DFT results

1. Mn2SSe (P4mm, tetragonal), +1% isotropic strain within the (001) plane: DFT (LDA) calculated E_gap 0.56 eV
2. ZnCdS2 (P-4m2, tetragonal): PBE+D3(BJ) calculated E_gap 1.52 eV
3. Zn2Hg3Cd3Se8 (Cmm2, orthorhombic), ε_biax = +2.4% in the (001) plane, all other strains zero: DFT-PBE (remark: doubtful: so small a gap may close between the k-points) calculated E_gap 0.02 eV
4. HgMgSe2 (P3m1): PBE0 calculated E_gap 1.85 eV
5. wurtzite CuI: HSE06+D3(BJ) calculated E_gap 2.63 eV [experimental value: CuI (cubic (Td)): band gap 3.12 eV (single crystal, direct)]
6. PbCsFBr2 (P4/mmm, tetragonal): PBE0@PBE calculated E_gap 3.04 eV
7. MgCdZn2S4 (P3m1): HSE06+D3(BJ) calculated E_gap 2.80 eV
8. SnSi4C5 (R3m, rhombohedral), +1.2% isotropic strain within the (10-10) plane: GFN1-xTB (tight binding) calculated E_gap 1.88 eV
9. ZnHgSe2 (P3m1, trigonal), ordered P3m1 structure with 38% unlike-atom pairs: DFT-r2SCAN (remark: doubtful: the gap is so narrow that the bands may be crossed or inverted) calculated E_gap 0.08 eV
10. GaAl7N8 (P3m1), at 4.5 GPa: DFT (LDA) calculated E_gap 3.57 eV
11. SnO (Pmn21, orthorhombic): GLLB-SC calculated E_gap 2.45 eV [experimental value: SnO (P4/nmm): band gap 0.7 eV (indirect, approximate)]
12. NbTaLuLaO8 (P2, monoclinic): PBE0@PBE calculated E_gap 6.23 eV
13. Zr3HfO8 (Amm2, orthorhombic), +1.5% [100] uniaxial strain: HSE06@PBE calculated E_gap 6.11 eV
14. InGaPAs (P3m1), -1.2% biaxial strain in the (0001) plane: revPBE (remark: doubtful: so small a gap may close between the k-points) calculated E_gap 0.03 eV
15. InNi2Ti2P (R3m, rhombohedral): GW (G0W0 from PBE) calculated E_gap 0.42 eV
16. MgS (P3m1, trigonal), +1% isotropic strain within the (0001) plane: HSE06@PBE calculated E_gap 4.22 eV
17. Pb3Ge5 (Pmm2, orthorhombic): LAK calculated E_gap 0.00 eV
18. A-type Y2O3 (P-3m1), -1% biaxial strain in the (10-10) plane: DFT-PBE calculated E_gap 4.24 eV [experimental value: unstrained Y2O3 (Ia-3): band gap 5.6 eV (approximate value)]
19. Co4MgO8 (R3m, rhombohedral): DFT-PBEsol (remark: doubtful: the gap is so narrow that the bands may be crossed or inverted) calculated E_gap 0.05 eV
20. hexagonal La2O3 (P-3m1): DFT-HSE06 calculated E_gap 5.32 eV [experimental value: band gap 5.5 eV (optical edge)]
21. AlLaO3 (Imma, orthorhombic): TPSS calculated E_gap 3.83 eV [experimental value: AlLaO3 (amorphous): band gap 5.6 eV]
22. Pb2SeTe (Pm, monoclinic), ε_biax = +3% in the (010) plane, all other strains zero: DFT-PBE calculated E_gap 0.80 eV [experimental value: unstrained PbSe0.5Te0.5 (alloy, Fm-3m): band gap 0.3 eV (300 K, optical gap)]
23. α-cristobalite SiO2 (P41212, tetragonal), under 6 GPa: DFT-PBEsol calculated E_gap 5.77 eV [experimental value: SiO2 (phase not stated) at ambient pressure: band gap 9.0 eV (indirect)]
24. FeMnBr4, 2D sheet, in-plane uniaxial ε = +4%, ⊥ shortest lattice translation: DFT-r2SCAN (remark: doubtful: the cells may be in different spin or electronic states, so their differences needn't come from the stated change) calculated E_gap 0.80 eV